DFT results

WC predicts that GeH₆Zn (space group No. 148) has a formation energy from the elements of 0.26 eV atom⁻¹.
HSE06 hybrid DFT gives Ag₂BeGeS₄ (space group No. 82) a formation energy from the elements of -0.52 eV atom⁻¹.
r2SCAN meta-GGA gives FeS (space group No. 187) (remark: not the ground state; doubtful) an isotropic shear modulus μ (Hill approximation) of 42.01 GPa, a VRH Young's modulus of 109.9 GPa, an elastic constant C11 of 156.6 GPa, an elastic constant C12 of 52.55 GPa, an elastic constant C13 of 57.56 GPa and an elastic constant C33 of 222.4 GPa.
DFT (PBEsol) gives KLaO₆Sn₂ (space group No. 121) (+2% biaxial strain in the (001) plane) an energy difference ΔE with respect to the unstrained lattice of 8.183 meV/atom and a mean biaxial stress (tension positive) of 5.057 GPa.
As measured, unstrained FeSi2 (Cmce) has a hole mass of 0.9 m_e (multi-band fit to Udono's measured conductivity). DFT (PBEsol) predicts that β-FeSi₂ (+1.5% biaxial strain in the (100) plane) has a harmonic average of the effective mass of holes over crystal directions of 0.258 m0, an energy difference ΔE with respect to the unstrained lattice of 7.872 meV/atom and a mean biaxial stress (tension positive) of 6.725 GPa.
r2SCAN+rVV10 predicts that GePdS₂Te (space group No. 12) has an a of 14.73 angstrom, a length of lattice vector b of 3.572 angstrom, a lattice parameter c of 9.662 angstrom, a D_calc of 5.085 g/cm^3, an avg. NN distance r_NN of 2.329 angstrom and a conventional-cell β of 107.7 degrees.
r2SCAN meta-GGA predicts that PdSe₃SnTe (space group No. 4) (+2% uniaxial strain along [010]) has a volume of 26.9 A^3/atom.
DFT (PBEsol) gives Ag₂AuGa₆Ni₃Pd₃ (space group No. 146) a N(E) within ~0.4 eV of E_F of 0.465 states/eV per atom.
r2SCAN+D3(BJ) gives β-TeO2 (space group Pbca) a harmonic average of the effective mass of holes over crystal directions of 0.902 m0.
DFT (PBEsol) predicts that CoFeMnPt (space group No. 119) (on the lattice of MnFeCoNi) has a bulk modulus B_0 of 417 GPa.
AM05 gives AlF₆La (space group No. 225) (+2% uniaxial strain along [110]) a volume of 18.0 A^3/atom.
HSE03 predicts that Br₃Np (space group No. 176) (+2.4% biaxial strain in the (0001) plane, other dimensions held) has a magnetic moment of 1.00 μ_B/atom.
HSE06 hybrid DFT predicts that AuHf₅Pt₄ (space group No. 123) has a calculated bandgap energy of 0.00 eV.
r2SCAN meta-GGA predicts that BaO₄Sn₃ (space group No. 190) has a formation energy from the elements of -1.89 eV atom⁻¹.
r2SCAN+SOC gives LaPdCuLi (space group R3m) a calculated bandgap energy of 0.00 eV.
HSE06 hybrid DFT predicts that ordered PbMg₀.₅Zn₀.₅S₂ (space group No. 6) (on the lattice of Pb2MgZnSe4) (remark: doubtful: a control may not isolate what it is meant to, or may not be quite as described) has a calculated bandgap energy of 2.82 eV.